DFT (r2SCAN) predicts that tetragonal ThNpCN [P4/nmm] has a volume of 17.0 Å³ per atom.
DFT (r2SCAN) gives hexagonal Sc3OsAl3Si2 [P-62m] a volume of 17.1 Å³ per atom.
DFT (r2SCAN) gives tetragonal Li3NiCu5Ge3 [P4/nmm] a volume of 12.2 Å³ per atom.
r²SCAN+U gives tetragonal RbNiO2 [I-42d] a volume of 16.0 Å³ per atom.
DFT-PBE predicts that cubic Mo6IrSi [Pm-3] has a volume of 15.2 Å³ per atom.
DFT (r2SCAN) gives low-cristobalite AlPO4 a volume of 14.7 Å³ per atom. As measured, AlPO4 (P3121) has a volume of 12.86 Å³/atom (diffraction).
rev-vdW-DF2 gives hexagonal LiGeP [P6_3mc] a volume of 19.0 Å³ per atom.
DFT (r2SCAN) predicts that orthorhombic CsCaZrF7 [Cmcm] has a volume of 16.9 Å³ per atom.
DFT (r2SCAN) predicts that CaCdC [F-43m] has a volume of 19.2 Å³ per atom.
DFT-PBE predicts that Rh2Te3 [Pbcn] has a volume of 22.7 Å³ per atom.
DFT (r2SCAN) predicts that K2BeTiO4 [C2221] has a volume of 14.2 Å³ per atom.
HSEsol gives NaZnP [P63/mmc] a volume of 19.7 Å³ per atom.
r²SCAN+rVV10 gives orthorhombic PbThF6 [Pmn2_1] a volume of 14.5 Å³ per atom.
r²SCAN+rVV10 predicts that BaGd2Te4 [Pnma] has a volume of 35.9 Å³ per atom. In the lab, BaGd2Te4 (Pnma) shows a volume of 35.64 Å³/atom (diffraction).
DFT (r2SCAN) gives tetragonal Pd3AuS4 [P4_2/m] a volume of 18.0 Å³ per atom.
DFT-PBE predicts that tetragonal U2BiH2 [I4/mmm] has a volume of 17.3 Å³ per atom.
DFT-PBE predicts that orthorhombic TaW2B3 [Cmcm] (nonmagnetic calculation) has a volume of 10.8 Å³ per atom.
DFT-PBE gives hexagonal ZrW4C5 [P6_3/mmc] a volume of 10.9 Å³ per atom.
r²SCAN+U predicts that VSbO4 [I41md] has a volume of 11.0 Å³ per atom.
r²SCAN+rVV10 predicts that tetragonal WOF3 [P4_2/mnm] has a volume of 12.6 Å³ per atom.
DFT (r2SCAN) predicts that orthorhombic Ti2W4Ni3B6 [Immm] has a volume of 10.2 Å³ per atom.
DFT (r2SCAN) gives hexagonal GdAuSi [P-6m2] a volume of 21.3 Å³ per atom.
DFT (r2SCAN) predicts that monoclinic Na2WTcO6 [P2_1/c] has a volume of 11.2 Å³ per atom.
DFT (r2SCAN) gives trigonal Ti5Mn7H3 [P3] a volume of 12.3 Å³ per atom.